DFT results

At the r2SCANh level, monoclinic Zn$_{11}$GeMo$_{12}$O$_{48}$ (C2, #5) (NSP calculation) shows a formation energy of -1.94 eV/atom.

At the r2SCAN+rVV10 level, trigonal Sn$_2$Sb$_2$Te$_4$S (P$\bar{3}$m1, #164) shows a bulk modulus of 32 GPa.

According to HSE06, H14SiC4N2F6 (P-1) has a computed least direct gap of 9.22 eV.

At the r2SCAN level, Ga4GeSb2Te (I-4) shows a density of 5.42 g/cm³, an energy above competing phases of 5 meV/atom and a cohesive energy of 3.05 eV/atom.

At the r2SCAN+D4 level, the (0001) surface of As2Te (P-3m1) shows a surface energy of 0.19 J/m2.

At the RPBE level, the (130) surface of orthorhombic Hf$_2$ZrAs (Cmcm, #63) shows an adsorption energy of whole CO in RPBE of -3.30 eV.

At the an optimally tuned hybrid with spin-orbit coupling level, monoclinic YP$_5$ (P2$_1$/m, #11) shows a computed band gap of 0.67 eV.

According to r2SCAN, Lu7Ru2S2 (Imm2) (remark: the magnetic order is undecided) has a net magnetic moment of 0.07 μB/atom.

At the HSE06 level, Rb3(SeH)Se (P21/c) shows a computed least direct gap of 2.34 eV and a computed band gap with spin-orbit coupling of 2.30 eV.

According to GW (G0W0 from r2SCAN), BiBO3 (P21/c) (start: r²SCAN) has a computed band gap of 5.13 eV.

According to r2SCAN, rhombohedral Li$_2$ZrTeO$_6$ (R3, #146) has a formation energy of -2.30 eV/atom.

At the r2SCAN, without spin-orbit coupling, over all directions level, monoclinic KYSiS$_4$ (P2$_1$, #4) shows a mean electron effective mass of 1.51 m_e.

At the r2SCAN level, cubic SrTiO$_3$ (Pm$\bar{3}$m, #221) shows a depth of the self-trapped hole's level of 0.90 eV and a hole self-trapping energy of 0.154 eV.

According to PBEsol, the (112) surface of orthorhombic ZrCuGe (Pnma, #62) has a surface energy of 1.86 J/m2.

At the r2SCAN level, a V$_{O}^{0}$ center in monoclinic Sr$_2$CdIrO$_6$ (P2$_1$/c, #14) (O-rich growth conditions) shows a formation energy of 3.23 eV.

According to r2SCAN, tetragonal AgCdAlTe$_3$ (I$\bar{4}$2d, #122) has a computed band gap of 1.35 eV.

According to r2SCAN, orthorhombic Cu$_3$TaSe$_2$S$_2$ (Cmm2, #35) has a volume of 21.7 Å³/atom.

According to r2SCAN+D4, orthorhombic Ag(C$_5$H$_5$N)(SCN) (P2$_1$2$_1$2$_1$, #19) has a shear modulus of 3 GPa and a Young's modulus of 7 GPa.

At the r2SCAN level, the (0001) surface of Sc5Si3 (P63/mcm) shows a work function of 2.65 eV.

According to r2SCAN, tetragonal CaCu$_2$SnSe$_4$ (I$\bar{4}$2m, #121) has a formation energy of -0.75 eV/atom.

According to r2SCAN, the (101) surface of tetragonal PrIrAl$_4$Si$_2$ (P4/mmm, #123) has a surface energy of 1.19 J/m2.

According to r2SCAN, tetragonal LaMg$_6$Sn$_2$ (P4/mmm, #123) has a volume of 24.9 Å³/atom.

According to r2SCAN, orthorhombic BaZnSnS$_4$ (Fdd2, #43) has a volume of 27.1 Å³/atom. Measurements on it find a volume of 26.78 Å³/atom (diffraction).

At the HSE06 level, monoclinic Ca$_2$TaMoO$_6$ (P2$_1$/c, #14) shows a computed least direct gap of 2.45 eV, a density of 6.19 g/cm³ and an energy above competing phases of 13 meV/atom.

At the r2SCAN level, trigonal Ga$_2$Al$_4$O$_9$ (P$\bar{3}$c1, #165) shows a density of 4.88 g/cm³, an energy above competing phases of 14 meV/atom and a cohesive energy of 5.91 eV/atom.

According to r2SCAN, Y5Ru2 (C2/c) has a shear modulus of 27 GPa and a Young's modulus of 70 GPa.

At the r2SCAN+U level, monoclinic Ni$_2$Co(PO$_4$)$_2$ (P2$_1$, #4) shows a computed band gap of 3.65 eV.

According to r2SCAN, α-Ga2O3 (R-3c) has a formation energy of -2.05 eV/atom. Experimentally, Ga2O3 (C2/m) has a formation enthalpy of -1089 kJ/mol (298.15 K).

At the r2SCAN level, CeScSi-type GdTiGe shows a formation energy of -0.81 eV/atom.

According to the study of a defect (r2SCAN, against HSE06's band edges), a Co$_{i}$ center in hexagonal Al$_5$C$_3$N (P6$_3$/mmc, #194) has a defect's formation energy in mid-gap, under the growth that favours it of 3.16 eV and an interstitial's formation energy in mid-gap, from its element of 2.47 eV.

At the HSE06 level, cubic RaCd$_{15}$O$_{16}$ (Im$\bar{3}$m, #229) shows a formation energy of -1.07 eV/atom.

At the r2SCAN level, triclinic Ca$_3$La$_2$Ag$_3$CrF$_{18}$ (P1, #1) shows a volume of 13.4 Å³/atom.